Computed values

At the DFT-PBE level, Mg5In (P-62m, No. 189) (biaxial ε_∥ = +0.8%, (0001) plane) shows a lattice strain perpendicular to the (0001) planes of -0.728 %.
According to DFT-PBEsol, Na2V3S6Te (P-62m, No. 189) (+1.12% shear deformation between [0001] and [1-100]) has a D(E) averaged from about 0.4 eV below to about 0.4 eV above E_F of 0.403 states/eV per atom, an elastic strain energy of 0.053 meV per atom and a τ_shear of 0.080 GPa.
At the HSE06@PBE level, InGa2PAs2 (Imm2, No. 44) (biaxial ε_∥ = -1%, (001) plane) shows a calculated min. direct gap of 1.107 eV.
According to PET-OMAD-S (machine-learned potential), δ-tungsten mononitride (P-6m2, No. 187) has a bulk modulus B of 361 GPa. Experiment gives it a bulk modulus of 342 GPa (powder, hydrostatic volume compression).
According to PET-OMAD-S (machine-learned potential), cubic BaZrO3 (Pm-3m) (+2.4% uniaxial strain along [111]) has an average volume per atom of 14.8 Å³ per atom. As measured, unstrained BaZrO3 (Pm-3m) has a volume of 14.73 Å³/atom (diffraction).
According to DFT-PBEsol, KLaHf2O6 (Pmm2, No. 25) (remark: doubtful) has a reciprocal of the direction-averaged inverse hole effective mass of 1.886 m0.
At the DFT-PBE level, Ge3Si5 (P3m1, No. 156) shows a calculated energy band gap of 0.29 eV.
At the revPBE level, a sheet of TiSSe (-2.4% uniaxial strain in its plane, at right angles to a shortest lattice vector) shows a calculated energy band gap of 0.00 eV.
At the DFT (r2SCAN) level, ZrSiO4 (zirconium(IV) silicate) (P-42_1m, No. 113) (at 2.5 GPa) shows an average volume per atom of 10.1 Å³ per atom. When ZrSiO4 (I41/amd) at ambient pressure is measured, the volume is 10.88 Å³/atom (diffraction).
At the MS2 level, Ga3Ge2 (P4/mbm) shows a D(E) averaged from about 0.2 eV below to about 0.2 eV above E_F of 0.444 states/eV per atom.
At the Tersoff (force field) level, GeSi3 (Pmn2_1, No. 31) (biaxial ε_∥ = +0.75%, (001) plane) shows an elastic strain energy of 1.013 meV per atom and a half-trace of the in-plane stress tensor (compression negative) of 1.055 GPa.
At the DFT-PBEsol level, AgCuCo (P3m1) (remark: not the ground state) shows a calculated energy band gap of 0.00 eV.
According to PBE+D3(BJ), Mo2S3Se (Imm2, No. 44) (biaxial ε_∥ = +3%, (001) plane) has a distance from sulfur to the furthest atom in its first coordination sphere of 2.426 Å and a lattice strain perpendicular to the (001) planes of -0.838 %.
According to GW (G0W0 from PBE), cubic perovskite potassium trifluoromagnesate has a calculated min. direct gap of 11.33 eV.
At the r²SCAN+D3(BJ)-ATM level, InGa3TeSe3 (P3m1) (+3.6% shear strain between [1-100] and [11-20]) shows a calculated min. direct gap of 0.806 eV.
At the RPBE+D3 level, gallium(III) antimonide-I shows an average volume per atom of 29.6 Å³ per atom.
According to PBE+D3(BJ), Mo2VReS8 (Pmm2, No. 25) (biaxial ε_∥ = +1.2%, (010) plane) has an average volume per atom of 16.9 Å³ per atom.
At the DFT-PBE level, MgCdSSe (Pmm2, No. 25) (remark: without LO-TO splitting) shows a highest optical phonon frequency at Γ of 318 cm⁻¹.
At the rev-vdW-DF2 level, BiMnO3 (bismuth manganese trioxide) (P4mm, No. 99) shows an average volume per atom of 12.2 Å³ per atom.
According to DFT (r2SCAN), EuSrO2 (P2/m) has an average volume per atom of 16.7 Å³ per atom.
According to LAK, Cd4SSeTe2 (P3m1, No. 156) (P3m1 configuration, 30% heteroatomic pairs) has an effective mass of electrons of 0.12 m0.
At the PET-OMAD-S (machine-learned potential) level, Cs2AgSbI6 (caesium silver antimony iodide) (P4/mmm, No. 123) shows a stiffness matrix element C44 of 5.83 GPa, a ν_H of 0.300, a longitudinal sound speed in the polycrystalline material of 2.518 km s⁻¹, a speed of sound (shear waves, polycrystal) of 1.345 km s⁻¹ and a Debye temperature from elastic constants of 128.5 K.
At the MACE-MPA-0 (machine-learned potential) level, Pt2Ru2GeSi3 (Pm) shows an average volume per atom of 14.9 Å³ per atom.
At the DFT-PBEsol level, Sn5GeSi10 (P2, No. 3) (biaxial ε_∥ = +1%, (100) plane) shows an average volume per atom of 24.5 Å³ per atom.